Computed values

We ran HSE on orthorhombic Cs3H2F [Cmcm] and found that its lattice parameter a is 6.257 Å, its unit-cell parameter b is 18.79 Å, its c-axis lattice parameter is 6.260 Å, its volumetric mass density is 3.788 g/cm³, its average nearest-neighbor distance is 3.071 Å and its shortest Cs nearest-neighbor distance is 3.009 Å. When orthorhombic HfZr3NbN5 [Imm2] is calculated with r²SCAN, the lattice parameter a is 3.200 Å, the unit-cell parameter b is 4.535 Å, the c-axis lattice parameter is 16.09 Å, the volumetric mass density is 8.746 g/cm³, the average nearest-neighbor distance is 2.251 Å and the distance from zirconium to the closest atom in its first coordination shell is 2.267 Å. When orthorhombic Pd3S [Cmcm] (-3% uniaxial strain along [100]) is calculated with r²SCAN, the lattice parameter a is 7.138 Å, the unit-cell parameter b is 5.403 Å, the c-axis lattice parameter is 6.529 Å, the volumetric mass density is 9.267 g/cm³, the average nearest-neighbor distance is 2.325 Å and the distance from sulfur to the closest atom in its first coordination shell is 2.316 Å. In experiments on unstrained Pd3S (Ama2), the density is 9.57 g/cm³ (single crystal, calculated from measured cell, X-ray). We ran r²SCAN on Mg6Rh2Pt [P-3m1] (-2% biaxial strain in the (0001) plane) and found that its lattice parameter a is 4.416 Å, its c-axis lattice parameter is 8.605 Å, its volumetric mass density is 6.247 g/cm³, its average nearest-neighbor distance is 2.648 Å, its distance from platinum to the closest atom in its first coordination shell is 2.573 Å and its longest Pt bond length in the first coordination shell is 2.676 Å. When tetragonal Cs2AuH5 [I4mm] (-1% biaxial strain in the (001) plane) is calculated with HSE, the lattice parameter a is 6.253 Å, the c-axis lattice parameter is 9.555 Å, the volumetric mass density is 4.159 g/cm³, the average nearest-neighbor distance is 2.052 Å, the distance from cesium to the closest atom in its first coordination shell is 3.145 Å and the longest Cs bond length in the first coordination shell is 3.341 Å. When C8H6I4 [P-1] (at 3 GPa) is calculated with r2SCAN+D3(BJ), the lattice parameter a is 4.118 Å, the unit-cell parameter b is 7.409 Å, the c-axis lattice parameter is 8.906 Å, the volumetric mass density is 3.923 g/cm³, the average nearest-neighbor distance is 1.385 Å and the distance from hydrogen to the closest atom in its first coordination shell is 1.081 Å. We ran r²SCAN on orthorhombic V2CoGa [Immm] and found that its lattice parameter a is 3.002 Å, its unit-cell parameter b is 3.928 Å, its c-axis lattice parameter is 8.369 Å, its volumetric mass density is 7.758 g/cm³, its average nearest-neighbor distance is 2.475 Å and its distance from gallium to the closest atom in its first coordination shell is 2.472 Å. We ran r2SCAN+rVV10 on monoclinic ordered Hf0.5Zr0.5Se1.5Te0.5 [Pm] and found that its lattice parameter a is 6.418 Å, its unit-cell parameter b is 3.817 Å, its c-axis lattice parameter is 6.624 Å, its volumetric mass density is 6.490 g/cm³, its average nearest-neighbor distance is 2.705 Å and its lattice angle β of the conventional cell is 90.23 deg. We ran GGA-PBEsol on orthorhombic BaPbTi2O6 [Amm2] (at 10 GPa) and found that its lattice parameter a is 7.753 Å, its unit-cell parameter b is 5.499 Å, its c-axis lattice parameter is 5.505 Å, its volumetric mass density is 7.588 g/cm³, its average nearest-neighbor distance is 2.056 Å and its distance from titanium to the closest atom in its first coordination shell is 1.893 Å. We ran r²SCAN on triclinic CsGeTaS5 [P-1] (+3.6% biaxial strain in the (001) plane) and found that its lattice parameter a is 7.342 Å, its unit-cell parameter b is 7.741 Å, its c-axis lattice parameter is 9.218 Å, its volumetric mass density is 3.950 g/cm³, its average nearest-neighbor distance is 2.418 Å and its distance from tantalum to the closest atom in its first coordination shell is 2.290 Å. Experiment gives CsGeTaS5 (P-1) a = 7.012, b = 7.202, c = 9.267 Å (cell quoted from ICSD entry 417875, on the paper's own axes). Experiment gives unstrained CsGeTaS5 (triclinic, P-1) a density of 4.363 g/cm³ (calculated from X-ray cell). We ran r²SCAN on CePt4In [F-43m] and found that its lattice parameter a is 7.622 Å, its volumetric mass density is 15.53 g/cm³, its average nearest-neighbor distance is 2.841 Å, its distance from cerium to the closest atom in its first coordination shell is 3.161 Å and its longest Ce bond length in the first coordination shell is 3.300 Å. When RuCo3Cu [R3m] is calculated with GGA-PBEsol, the lattice parameter a is 2.534 Å, the c-axis lattice parameter is 30.62 Å, the volumetric mass density is 9.990 g/cm³ and the average nearest-neighbor distance is 2.463 Å. We ran r²SCAN on wolframite InTaO4 [P2/c] (+2% biaxial strain in the (010) plane) and found that its lattice parameter a is 4.946 Å, its unit-cell parameter b is 5.696 Å, its c-axis lattice parameter is 5.283 Å, its volumetric mass density is 8.031 g/cm³, its average nearest-neighbor distance is 1.978 Å and its distance from indium to the closest atom in its first coordination shell is 2.150 Å. Experiment gives InTaO4 (P2/c) a = 4.832 Å (powder XRD, on the paper's own axes). When rutile VO2 (+2.4% uniaxial strain along [110]) is calculated with r²SCAN, the lattice parameter a is 4.601 Å, the c-axis lattice parameter is 2.817 Å, the volumetric mass density is 4.620 g/cm³, the average nearest-neighbor distance is 1.914 Å, the distance from oxygen to the closest atom in its first coordination shell is 1.906 Å and the longest O bond length in the first coordination shell is 1.984 Å. Experimentally, unstrained VO2 (rutile, P42/mnm) has a = 4.54 Å (X-ray diffraction). Experimentally, unstrained VO2 (tetragonal, P42/mnm) has a density of 4.65 g/cm³ (theoretical density). When NaCl-type TbTe is calculated with GGA-PBEsol, the lattice parameter a is 6.148 Å, the volumetric mass density is 8.191 g/cm³, the average nearest-neighbor distance is 3.074 Å, the distance from tellurium to the closest atom in its first coordination shell is 3.074 Å and the longest Te bond length in the first coordination shell is 3.074 Å. When TbTe (Fm-3m) is measured, a = 6.101 Å (NaCl type). We ran GGA-PBEsol on monoclinic RuFeP2 [P2_1/m] (-0.5% biaxial strain in the (001) plane) and found that its lattice parameter a is 5.286 Å, its unit-cell parameter b is 3.034 Å, its c-axis lattice parameter is 5.978 Å, its volumetric mass density is 7.584 g/cm³, its average nearest-neighbor distance is 2.258 Å and its distance from ruthenium to the closest atom in its first coordination shell is 2.344 Å. When cubic FeTi2S4 [Fd-3m] (at 6 GPa) is calculated with GGA-PBEsol, the lattice parameter a is 9.686 Å, the volumetric mass density is 4.090 g/cm³, the average nearest-neighbor distance is 2.210 Å, the distance from iron to the closest atom in its first coordination shell is 2.134 Å, the longest Fe bond length in the first coordination shell is 2.134 Å and the volume change is -5.241 %. Experiment gives FeTi2S4 (heideite, C2/m) at ambient pressure a density of 3.95 g/cm³. When trigonal Hg4Zn2S3Te3 [P3m1] (at 3 GPa) is calculated with r²SCAN, the lattice parameter a is 4.236 Å, the c-axis lattice parameter is 20.79 Å, the volumetric mass density is 7.259 g/cm³, the average nearest-neighbor distance is 2.481 Å, the distance from sulfur to the closest atom in its first coordination shell is 2.285 Å and the longest S bond length in the first coordination shell is 2.580 Å. When hexagonal CaPt6B2 [P6/mmm] is calculated with r²SCAN, the lattice parameter a is 5.561 Å, the c-axis lattice parameter is 5.486 Å, the volumetric mass density is 13.93 g/cm³, the average nearest-neighbor distance is 2.238 Å, the distance from platinum to the closest atom in its first coordination shell is 2.133 Å and the longest Pt bond length in the first coordination shell is 2.133 Å. We ran r²SCAN on Pd2Si [P-62m] and found that its lattice parameter a is 6.471 Å, its c-axis lattice parameter is 3.501 Å, its volumetric mass density is 9.454 g/cm³, its average nearest-neighbor distance is 2.461 Å, its distance from palladium to the closest atom in its first coordination shell is 2.411 Å and its longest Pd bond length in the first coordination shell is 2.850 Å. Experimentally, it has a = 6.528, c = 3.437 Å (Fe2P type (C22), Si-rich limit) and a density of 9.59 g/cm³. When monoclinic IrNi5 [C2/m] is calculated with GGA-PBEsol, the lattice parameter a is 7.927 Å, the unit-cell parameter b is 3.535 Å, the c-axis lattice parameter is 5.006 Å, the volumetric mass density is 12.15 g/cm³, the average nearest-neighbor distance is 2.479 Å and the lattice angle β of the conventional cell is 108.8 deg. When cubic TaRuFeIn [F-43m] is calculated with r²SCAN, the lattice parameter a is 6.219 Å, the volumetric mass density is 12.50 g/cm³ and the average nearest-neighbor distance is 2.693 Å. We ran r²SCAN on MgTi2O4 [Cmcm] and found that its lattice parameter a is 2.879 Å, its unit-cell parameter b is 9.579 Å, its c-axis lattice parameter is 9.919 Å, its volumetric mass density is 4.469 g/cm³ and its average nearest-neighbor distance is 2.028 Å. In experiments on MgTi2O4 (spinel, Fd-3m), the density is 4.05 g/cm³ (pycnometry). We ran r²SCAN on hexagonal TaN [P-62m] and found that its lattice parameter a is 5.210 Å, its c-axis lattice parameter is 2.913 Å, its volumetric mass density is 14.18 g/cm³, its average nearest-neighbor distance is 2.085 Å, its distance from nitrogen to the closest atom in its first coordination shell is 2.043 Å and its longest N bond length in the first coordination shell is 2.168 Å. In the lab, it shows a = 5.185, c = 2.908 Å (ε, hexagonal, powder, Debye-Scherrer X-ray diffraction) and a density of 13800 kg/m³ (ε, hexagonal). When B2 MnRh (spins parallel) is calculated with GGA-PBEsol, the lattice parameter a is 2.987 Å, the volumetric mass density is 9.836 g/cm³ and the average nearest-neighbor distance is 2.587 Å. In the lab, MnRh (β (CsCl type), Pm-3m) shows a = 3.051 Å (quenched from 900/550 °C). We ran r²SCAN on orthorhombic Ti2NbSb [Ama2] (-1.5% biaxial strain in the (001) plane) and found that its lattice parameter a is 5.158 Å, its unit-cell parameter b is 7.210 Å, its c-axis lattice parameter is 7.608 Å, its volumetric mass density is 7.287 g/cm³, its average nearest-neighbor distance is 2.670 Å and its distance from titanium to the closest atom in its first coordination shell is 2.579 Å. When monoclinic C12H4Br4O2 [P2_1/c] is calculated with r2SCAN+D3(BJ), the lattice parameter a is 4.882 Å, the unit-cell parameter b is 10.59 Å, the c-axis lattice parameter is 12.62 Å, the volumetric mass density is 2.617 g/cm³, the average nearest-neighbor distance is 1.331 Å and the lattice angle β of the conventional cell is 103.6 deg. When hexagonal CaAgSb [P-6m2] is calculated with r²SCAN, the lattice parameter a is 4.689 Å, the c-axis lattice parameter is 12.31 Å, the volumetric mass density is 5.732 g/cm³ and the average nearest-neighbor distance is 2.923 Å. We ran r²SCAN on orthorhombic Cr3C2 [Cmcm] (+3% biaxial strain in the (001) plane) and found that its lattice parameter a is 2.896 Å, its unit-cell parameter b is 9.446 Å, its c-axis lattice parameter is 6.688 Å, its volumetric mass density is 6.535 g/cm³, its average nearest-neighbor distance is 1.974 Å and its distance from chromium to the closest atom in its first coordination shell is 1.934 Å. Experiment gives unstrained Cr3C2 (Pnma) a density of 6.68 g/cm³ (288 to 298 K). We ran GGA-PBEsol on rhombohedral CdMn3Se2Te2 [R3m] (at 1 GPa) (remark: not the ground state) and found that its lattice parameter a is 4.265 Å, its c-axis lattice parameter is 41.92 Å, its volumetric mass density is 5.207 g/cm³, its average nearest-neighbor distance is 2.566 Å, its distance from selenium to the closest atom in its first coordination shell is 2.481 Å and its longest Se bond length in the first coordination shell is 2.622 Å. We ran GGA-PBEsol on orthorhombic BaMn2NP [Cmcm] (at 7.5 GPa) (remark: not the ground state) and found that its lattice parameter a is 4.022 Å, its unit-cell parameter b is 10.45 Å, its c-axis lattice parameter is 6.550 Å, its volumetric mass density is 7.051 g/cm³, its average nearest-neighbor distance is 2.070 Å and its distance from nitrogen to the closest atom in its first coordination shell is 1.789 Å. We ran r2SCAN+D3(BJ) on orthorhombic GaAlSe3 [Cmc2_1] (+2% uniaxial strain along [001]) and found that its lattice parameter a is 3.767 Å, its unit-cell parameter b is 19.72 Å, its c-axis lattice parameter is 6.349 Å, its volumetric mass density is 4.699 g/cm³, its average nearest-neighbor distance is 2.417 Å and its distance from selenium to the closest atom in its first coordination shell is 2.379 Å.